Computed values

formula & symmetry & theory & remark & calculated E$_g$ [eV] & experimental value \\
\hline
Ca$_3$Bi$_2$Te$_6$ & R$\bar{3}$m, No. 166 & HSE06 hybrid DFT & - & 1.35 & - \\
MgCdTe2 & P-4m2 & r2SCAN+rVV10 & - & 2.01 & - \\
Hg3BeS4 & I-42m & HSE06 hybrid DFT & - & 1.39 & - \\
V$_3$SCl$_7$ & P3m1, No. 156 & HSE06 hybrid DFT & - & 2.26 & - \\
Ba$_2$TiOF$_6$ & Cc, No. 9 & DD-r2SCANH with spin-orbit coupling & - & 8.11 & - \\
Sc5O5N & C2/m & r2SCAN meta-GGA & - & 0.00 & - \\
CsSi$_3$As$_3$ & Pbam, No. 55 & HSE06 hybrid DFT & - & 1.86 & - \\
W$_2$O$_5$ & Cmmm, No. 65 & r2SCANh & - & 0.00 & - \\
rock-salt RaSe & Fm-3m & HSE06 hybrid DFT & - & 3.03 & - \\
Ba4HfTi3O12 & I4mm & HSE06 hybrid DFT & - & 3.64 & - \\
MgO & F$\bar{4}$3m, No. 216 & DD-r2SCANH & - & 7.31 & MgO (rock salt, Fm-3m): band gap 7.83 eV \\
TmZnAsO & P4/nmm, No. 129 & HSE06 hybrid DFT & 4f levels left out & 1.73 & - \\